Calculated properties

According to HSE, cubic lithium orthotantalate (I-43m) has a calculated direct gap Eg^dir of 6.14 eV, a density ρ of 5.94 g cm⁻³ and a formation energy ΔEcp relative to the most competing phases of -19 meV atom⁻¹. In experiments on Li3TaO4 (alloy, Fm-3m), the smallest direct gap is 4.95 eV (diffuse reflectance).
According to HSE, rhombohedral K2ScSbSe4 (R-3m) has a calculated direct gap Eg^dir of 2.04 eV.
At the HSE level, orthorhombic In2GaAs3 (Imm2) shows a calculated direct gap Eg^dir of 0.53 eV and a calculated band-gap energy (incl. SOC) of 0.43 eV.
According to HSE, tetragonal Sr4PbO5 (I4/m) has a calculated direct gap Eg^dir of 3.52 eV, a calculated band-gap energy (incl. SOC) of 2.87 eV, a density ρ of 6.16 g cm⁻³ and a formation energy ΔEcp relative to the most competing phases of 32 meV atom⁻¹.
According to HSE, orthorhombic indium monoselenide (Pnnm) has a calculated direct gap Eg^dir of 1.86 eV and a calculated band-gap energy (incl. SOC) of 1.17 eV. Experiment gives InSe (layered) a smallest direct gap of 1.42 eV (optical). Experiment gives InSe (phase not stated) a band gap of 1.32 eV (0 K).
According to r²SCAN, triclinic Bi4O7 (P-1) has a calculated direct gap Eg^dir of 1.67 eV. When it is measured, the band gap is 1.82 eV (powder, UV-vis diffuse reflectance).
According to HSE, tetragonal Cu2ZnTiS4 (P-42m) has a calculated direct gap Eg^dir of 2.32 eV, a density ρ of 3.98 g cm⁻³ and a formation energy ΔEcp relative to the most competing phases of 140 meV atom⁻¹.
According to HSE, ReTeS (F-43m) has a calculated direct gap Eg^dir of 1.17 eV and a calculated band-gap energy (incl. SOC) of 0.46 eV.
According to HSE, cubic La3Cu3Sb4 (I-43d) has a calculated direct gap Eg^dir of 0.57 eV and a calculated band-gap energy (incl. SOC) of 0.42 eV.
At the HSE level, orthorhombic K2HfO3 (Pnma) shows a calculated direct gap Eg^dir of 5.20 eV.
At the HSE level, tetragonal Zn3TeS2 (I-4m2) shows a calculated direct gap Eg^dir of 2.12 eV, a calculated band-gap energy (incl. SOC) of 1.89 eV, a density ρ of 4.72 g cm⁻³ and a formation energy ΔEcp relative to the most competing phases of 55 meV atom⁻¹.
At the r2SCANh level, monoclinic ordered ZnSnAs0.5P1.5 (C2) shows a calculated direct gap Eg^dir of 1.52 eV, a calculated band-gap energy (incl. SOC) of 1.49 eV, a density ρ of 4.81 g cm⁻³ and a formation energy ΔEcp relative to the most competing phases of 3 meV atom⁻¹.
At the HSE level, Li2CuPO4 (Pmn21) shows a calculated direct gap Eg^dir of 3.95 eV.
At the r²SCAN level, rhombohedral Na2BiNbO6 (R3) shows a calculated direct gap Eg^dir of 1.98 eV.
According to HSE, orthorhombic Cd2ZnSe3 (Imm2) has a calculated direct gap Eg^dir of 1.65 eV, a calculated band-gap energy (incl. SOC) of 1.53 eV, a density ρ of 5.42 g cm⁻³ and a formation energy ΔEcp relative to the most competing phases of 8 meV atom⁻¹. In experiments on Cd2ZnSe3 (alloy, P63mc), the band gap is 1.99 eV (295 K, photoluminescence).
According to HSE, orthorhombic Ag2Au3Sc5O10 (Cmcm) has a calculated direct gap Eg^dir of 3.28 eV and a calculated band-gap energy (incl. SOC) of 3.10 eV.
At the HSE level, triclinic K9Hg5TlTe5 (P1) shows a calculated direct gap Eg^dir of 1.98 eV.
At the HSE level, rhombohedral MgPt(BO3)2 (R-3) shows a calculated direct gap Eg^dir of 4.24 eV and a calculated band-gap energy (incl. SOC) of 4.16 eV.
At the HSE level, hexagonal Sr2Cu3TaO6 (P6_3/mcm) shows a calculated direct gap Eg^dir of 3.19 eV and a calculated band-gap energy (incl. SOC) of 3.18 eV.
At the HSE level, Nb2WO8 (Pmn21) shows a calculated direct gap Eg^dir of 4.00 eV.
At the HSE level, orthorhombic Pb2InTe2I (Cmcm) shows a calculated direct gap Eg^dir of 0.57 eV.
At the HSE level, β-HfB2O5 shows a calculated direct gap Eg^dir of 6.42 eV.
At the HSE level, Na3AlTe3 (P21/c) shows a calculated direct gap Eg^dir of 2.99 eV and a calculated band-gap energy (incl. SOC) of 2.75 eV.
According to HSE, monoclinic potassium tetrachlorostannate(II) (Cc) has a calculated direct gap Eg^dir of 4.88 eV and a calculated band-gap energy (incl. SOC) of 4.69 eV.
At the HSE level, tetragonal K2Zn5Te6 (P-4m2) shows a calculated direct gap Eg^dir of 1.90 eV.
At the HSE level, monoclinic U3V2O11(SeO4)3 (C2) shows a calculated direct gap Eg^dir of 3.65 eV and a calculated band-gap energy (incl. SOC) of 3.60 eV.
According to HSE, orthorhombic Ba4Al6O12(O2) (Cmc2_1) has a calculated direct gap Eg^dir of 4.52 eV.
According to HSE, triclinic Sr7Ru12O36(O2)2 (P1) has a calculated direct gap Eg^dir of 1.85 eV.
At the HSE level, rhombohedral ordered Cd0.5Zn0.5Te0.5Se0.5 (R3m) shows a calculated direct gap Eg^dir of 1.65 eV.
According to HSE, SrMoN2 (P63/mmc) has a calculated direct gap Eg^dir of 1.61 eV and a calculated band-gap energy (incl. SOC) of 0.17 eV.
At the r2SCANh level, monoclinic strontium orthotellurate (P2_1/c) shows a calculated direct gap Eg^dir of 5.25 eV, a density ρ of 5.46 g cm⁻³ and a formation energy ΔEcp relative to the most competing phases of 6 meV atom⁻¹.
At the r2SCAN+rVV10 level, tetragonal KTh2ONF4 (I-4m2) shows a calculated direct gap Eg^dir of 4.01 eV.